| Formula | Space group | System | Theory | Remark | Result | experimental value |
|---|---|---|---|---|---|---|
| orthorhombic TaVC2 | Pmmn | - | HSE06 | - | electronic DOS in a window of about ±0.2 eV centered on the Fermi energy 0.349 states/eV per atom | - |
| monoclinic As2Se3 | P21/c | -3% uniaxial strain along [001] | r2SCAN+D3(BJ) | - | lowest ω_opt(Γ) (< 0 if imaginary) 15.81 1/cm | - |
| YScO3 | R32 | - | PBEsol | - | lowest ω_opt(Γ) (< 0 if imaginary) 164.3 1/cm; average κ_L at 300 K 7.216 W/mK; κ_lat ⊥ c at 300 K 7.587 W/mK; c-axis κ_lat at 300 K 6.475 W/mK; isotropic average of the lattice thermal conductivity tensor at 300 K in the absence of isotopic disorder 7.217 W/mK | YScO3 (cubic sesquioxide, Ia-3): thermal conductivity = 4.1 W/(m K) (single crystal, undoped) |
| beta-cristobalite SiO2 | I-42d | - | Tersoff (force field) | - | atomic volume 16 Å3/atom | SiO2 (P3121): volume = 12.58 Å³/atom (diffraction) |
| rhombohedral NiSnF6 | R-3 | at a pressure of 10 GPa | HSE06 | - | calculated E_gap 5.4 eV | - |
| tetragonal SrCaSe6 | P-4 | cell parameters taken from SrCaS6 | r²SCAN | - | static dielectric constant κ 18 | - |
| Ru4RhPt | P-6m2 | - | optPBE-vdW | - | atomic volume 14 Å3/atom | - |
| monoclinic LaInSeS | Pm | - | r²SCAN | - | lowest ω_opt(Γ) (< 0 if imaginary) 57.42 1/cm | - |
| tetragonal MgCd4Se5 | I-4m2 | - | BEEF-vdW | - | Θ_D (elastic) 186.7 K | - |
| tetragonal Hf3AgCu2 | P4/mmm | - | PBEsol | - | electronic DOS in a window of about ±0.2 eV centered on the Fermi energy 1.267 states/eV per atom; shear modulus (VRH average) 21.65 GPa; Young's modulus E in the Hill approximation 61.66 GPa; second-order elastic constant C11 143.7 GPa; second-order elastic constant C12 127.9 GPa; second-order elastic constant C13 134.0 GPa | - |
| trigonal V4Cu2CN | P-3m1 | - | r2SCAN+SOC | - | atomic volume 11 Å3/atom | - |
| tetragonal NbRh | P4/mmm | - | PBEsol | - | atomic volume 15 Å3/atom | volume = 15.38 Å³/atom (diffraction) |
| rhombohedral Rb3TaSeTe3 | R3m | cell parameters taken from K3TaSeTe3 | HSE06 | - | calculated E_gap 2.1 eV | - |
| orthorhombic Zn2Sn2SSe2Te | Pmm2 | - | PET-MAD-S 1.6 (machine-learned potential) | - | lowest ω_opt(Γ) (< 0 if imaginary) -118.0 1/cm | - |
| InS | Pnnm | - | HSE06 | doubtful: the result may owe much to the strain of another method's geometry | calculated minimum direct energy gap 2.568 eV | smallest direct gap = 2.58 eV (orthorhombic, single crystal, 10 K, optical absorption) |
| AgHg2Cu3 | P-3m1 | - | r²SCAN | - | lowest ω_opt(Γ) (< 0 if imaginary) 50.48 1/cm | - |
| tetragonal Cu2ZnBr4 | P-42m | at a pressure of 1.5 GPa | GFN1-xTB (tight binding) | without LO-TO splitting | highest Γ-point phonon frequency 205 1/cm | - |
| Hg2ZnSeTe2 | Imm2 | - | SG4 | - | lowest ω_opt(Γ) (< 0 if imaginary) 17.45 1/cm | - |
| rhombohedral NaZnSeH | R-3m | - | vdW-DF3-opt2 | doubtful: it includes the strain energy of another functional's geometry | formation energy from the elements -0.6 eV atom⁻¹ | - |
| NaCl-type cadmium selenide | - | (110) biaxial strain, ε = +2.4% | HSE06 | - | lowest ω_opt(Γ) (< 0 if imaginary) 29.37 1/cm | - |
| orthorhombic ZrTaAl | Imma | - | PET-OMAD-S (machine-learned potential) | without LO-TO splitting | highest Γ-point phonon frequency 430 1/cm | - |
| KNaPH | P3m1 | - | PBEsol | without LO-TO splitting | highest Γ-point phonon frequency 2106 1/cm | - |
| CdBe5S5Se | P3m1 | - | PBEsol | - | formation energy from the elements -0.9 eV atom⁻¹ | - |
| orthorhombic CsSnH | Ama2 | shear strain of +1.5% between the [010] and [100] directions | r²SCAN | without LO-TO splitting | highest Γ-point phonon frequency 1568 1/cm | - |